Calculations on orthorhombic Zn2SnCd2Te5 [Imm2] with DFT (LDA) yield a mean electron mass of 0.22 m_e.
With MS1, we obtain for orthorhombic CuPdLa2 [Amm2] a density of states within about 0.2 eV of the Fermi level of 0.919 states/eV per atom and a mean Fermi velocity of 3.525 10⁵ m/s.
With SevenNet-0 (machine-learned potential), we obtain for orthorhombic ZnAuPt2 [Pmm2] (remark: without LO-TO splitting) a top optical phonon of 152 cm-1.
With DFT-r2SCAN, we obtain for InBN2 [P-4m2] (at 3 GPa) a change in volume of -1.315 %.
With HISS+SOC, we obtain for K4TeSe [P4/mmm] a calculated smallest direct gap of 2.912 eV, a shear modulus (Hill average) of 8.13 GPa, a Young's modulus (Hill average) of 20.78 GPa, an elastic constant C11 of 26.06 GPa, an elastic constant C12 of 10.76 GPa and an elastic constant C13 of 9.71 GPa.
Calculations on monoclinic lead dichloride (PbCl2) [P21/m] (+1% (100) biaxial strain) with vdW-DF2 yield a volume of 32.4 Å³/atom. In experiments on unstrained PbCl2 (Pnma), the volume is 25.91 Å³/atom (diffraction).
With DFT-r2SCAN, we obtain for monoclinic Sb2Ti4O11 [C2/m] a calculated smallest direct gap of 2.643 eV.
With HISS, we obtain for NaLiO [F-43m] a calculated band gap of 5.67 eV.
With DFT-PBEsol, we obtain for Al7P3AsSb3 [R3m] (remark: without LO-TO splitting) a top optical phonon of 438 cm-1.
Calculations on TaNbSi4 [Cm] with rev-vdW-DF2 yield a density of states within about 0.2 eV of the Fermi level of 0.561 states/eV per atom.
With PBEsol+DMFT, we obtain for trigonal FeV2 [P-3m1] (at 7.5 GPa) a calculated band gap of 0.00 eV.
With DFT-PBEsol, we obtain for tetragonal Al2CuTi [P4/mmm] a bulk modulus of 126 GPa.
With DFT-r2SCAN, we obtain for tetragonal Ru2IrNb3 [P4/mmm] a density of states within about 0.2 eV of the Fermi level of 0.774 states/eV per atom.
With DFT (LDA), we obtain for cubic WV4Ta [F-43m] a density of states within about 0.2 eV of the Fermi level of 0.411 states/eV per atom.
Calculations on cubic TlIrRuHf [F-43m] (lattice fixed to that of HfRuIrAl) with DFT-r2SCAN yield a density of states within about 0.2 eV of the Fermi level of 0.119 states/eV per atom.
With DFT (LDA), we obtain for monoclinic PbSnSi2O8 [P2/m] a volume of 10.1 Å³/atom.
With DFT-r2SCAN, we obtain for orthorhombic PtMo3Nb2Ta2 [Pmmm] a volume of 16.7 Å³/atom.
Calculations on TaTiCN [Imm2] with DFT-HSE06 yield a density of states within about 0.2 eV of the Fermi level of 0.304 states/eV per atom and a mean Fermi velocity of 2.777 10⁵ m/s.
With GFN1-xTB (tight binding), we obtain for trigonal Mo3S5Se [P3m1] (remark: doubtful: it relaxed to a cell whose proportions differ from the given one's by over 8%) an elastic constant C13 of 11.53 GPa, an elastic constant C33 of 74.44 GPa, an elastic constant C44 of 9.33 GPa and a Poisson's ratio (Hill average) of 0.281.
Calculations on tetragonal Ga2CuRh [I-4m2] with DFT-PBEsol yield an elastic constant C13 of 107.7 GPa, an elastic constant C33 of 242.9 GPa, an elastic constant C44 of 64.62 GPa and a Poisson's ratio (Hill average) of 0.350.
Calculations on tetragonal AgLa2LiO2Se2 [P-4m2] with r2SCAN+D3(BJ)-ATM yield a volume of 19.3 Å³/atom.
With PET-OMat-S (machine-learned potential), we obtain for tetragonal Al3IrRu4Ti2 [P4mm] a bulk modulus of 205 GPa.
Calculations on Sn2Ge3S2Se3 [R3m] with MACE-MPA-0 (machine-learned potential) yield an energy of formation of -0.28 eV/atom.
Calculations on tetragonal CoTi4P [I422] with DFT-PBEsol yield a lowest optical phonon at the zone centre (negative if imaginary) of 98.80 cm⁻¹.